DFT results

- O4 Se1 Te1 (Ima2), (100) in-plane biaxial strain of -4.5%: mTASK calculated min. direct gap 3.941 eV
- SnSe2 (tin diselenide) (R-3m): HSE06+D3(BJ) calculated min. direct gap 1.266 eV [expt.: SnSe2 (P-3m1): smallest direct gap = 1.62 eV (optical measurement)]
- Au1 O7 S2 Ta1 (Cmcm): HSE06+D3(BJ) calculated min. direct gap 2.932 eV, median photon energy hν for optical transitions 9.079 eV
- MgTe (magnesium telluride) (F-43m), -3% strain applied along the [111] axis: PBEsol calculated min. direct gap 2.233 eV [expt.: unstrained MgTe (F-43m): band gap = 3.5 eV (quoted in the Experimental column of Table 1)]
- Mg1 S4 Te2 Zn5 (R3): HSE06 calculated min. direct gap 2.549 eV
- BaGe7P10 (P1): HSE06 calculated min. direct gap 1.582 eV
- Cu3AuS2 (R32), +1.5% uniaxial strain along [0001]: GW (G0W0 from r2SCAN) calculated min. direct gap 1.758 eV
- Sc1 Se3 Si1 (P-31m), in the ScSiTe3 lattice: DD-PBE0 calculated min. direct gap 2.415 eV
- ordered Mg0.2Zn0.8S0.6Se0.4 (I-4m2): PBEsol calculated min. direct gap 1.895 eV
- orthorhombic germanium selenide, (001) in-plane biaxial strain of -3%: LMBJ calculated min. direct gap 1.192 eV [expt.: unstrained GeSe (orthorhombic layered, Pnma): smallest direct gap = 1.21 eV (300 K, photoreflectance)]
- Br1 Mg1 Sb1 Te2 (C2/m), in the MgSbTe2I lattice: GW (G0W0 from r2SCAN) calculated min. direct gap 2.076 eV
- F6 Mg2 Sn1 (P-62m): HSE06@PBE calculated min. direct gap 5.457 eV
- Br1 I1 Mg1 (P63mc), P = 4 GPa: HSE06+D3(BJ) calculated min. direct gap 4.301 eV
- Sr3V2O8 (strontium orthovanadate) (R-3m), -0.75% strain applied along the [1-100] axis: PBEsol calculated min. direct gap 3.801 eV [expt.: unstrained Sr3V2O8 (rhombohedral, R-3m): optical gap = 3.85 eV (fundamental absorption boundary, optical absorption)]
- Si2HCl5 (P21/c): rVV10 calculated min. direct gap 4.667 eV
- ZnB2C8N8 (zinc tetracyanoborate) (P-3m1): MVS calculated min. direct gap 6.081 eV
- MgHg3Se4 (R3m): r2SCAN0 calculated min. direct gap 1.153 eV
- C2H6Zn (P21/c), P = 2 GPa: GW (G0W0 from r2SCAN) calculated min. direct gap 6.680 eV
- C12H4N2S2 (P-1): HSE06+D3 calculated min. direct gap 1.322 eV
- Al1 Rh1 Ru1 Ti1 (F-43m): HSE12s calculated min. direct gap 0.549 eV
- InSbF6 (R-3): HSE06 (remark: doubtful: two programs disagree under PBEsol) calculated min. direct gap 4.700 eV
- delafossite CuGaO2 (R-3m), +1.5% uniaxial strain along [11-20]: PBEsol calculated min. direct gap 1.613 eV [expt.: CuGaO2 (Pna21): optical gap = 1.47 eV (at an unstated temperature, by diffuse reflectance, on a powder)]
- Cd3 Mg2 O6 Zn1 (P2/m): HSE06@PBE calculated min. direct gap 2.074 eV
- Al1 K1 Se2 (I4/mcm): DD-r2SCANH calculated min. direct gap 4.797 eV